First-principles data

PtLa₃Ge₂ (space group Pnma) / r2SCAN / volume: 27.5 Å³ per atom
Na2Ba3PaS6 (space group C2/m) / r2SCAN+rVV10 / volume: 27.9 Å³ per atom
Pt₄MnLa₂Ge₃ (space group P4̄m2) / r2SCAN / volume: 19.5 Å³ per atom
Ga₂ZnY₅ (space group I4/mcm) / r2SCAN / volume: 26.1 Å³ per atom
RhY₆As₂ (space group P6̄2m) / r2SCAN+rVV10 / volume: 24.8 Å³ per atom
Ru₄La₂Ge₃P (space group P4mm) / r2SCAN / volume: 18.4 Å³ per atom
Ag₆Sc₅Ca (space group Immm) / r2SCAN / volume: 20.6 Å³ per atom
TaPdAcO₆ (space group P3̄1c) / r2SCAN / volume: 14.4 Å³ per atom
Pb4SiO4Br4 (space group P21/c) / r2SCAN / volume: 24.1 Å³ per atom; vs measured: volume 23.57 Å³/atom (diffraction)
IrNiTa₂ (space group I4/mmm) / r2SCAN / volume: 15.0 Å³ per atom
platinum (space group I4/mmm) / r2SCAN / volume: 16.3 Å³ per atom; vs measured: Pt (Fm-3m): volume 15.09 Å³/atom (diffraction)
Y₈C₃NSe₄ (space group R3̄m) / r2SCAN / volume: 19.8 Å³ per atom
CuNi₆Sc₁₂ (space group Im3̄) / r2SCAN / volume: 18.7 Å³ per atom
Zn₃CuNi₅ (space group P6̄2m) / r2SCAN / volume: 11.4 Å³ per atom
Bi₂TlK₃Se₆ (space group C2/m) / r2SCAN+rVV10 / volume: 29.5 Å³ per atom
Fe₈La₂₁Si₇C₁₂ (space group Fm3̄m) / r2SCAN / volume: 21.9 Å³ per atom
SnAl₂Ca₆ (space group Immm) / r2SCAN / volume: 32.0 Å³ per atom
Ru₅Ta₃B₂ (space group P4/mbm) / r2SCAN / volume: 13.2 Å³ per atom
ZrHSeI (space group R3m) / r2SCAN+rVV10 / volume: 20.8 Å³ per atom
PuAg₂KCl₆ (space group R3̄) / r2SCAN+U / volume: 29.2 Å³ per atom
Sn₂Rh₂Mg₃ (space group R3̄m) / r2SCAN / volume: 18.5 Å³ per atom
C₇H₈ClNO (space group P2₁/c) / r2SCAN+rVV10 / volume: 9.9 Å³ per atom
K2TlI3 (space group Immm) / r2SCAN+rVV10 / volume: 42.7 Å³ per atom
MnYGeO₅ (space group P1̄) / r2SCAN+U / volume: 11.8 Å³ per atom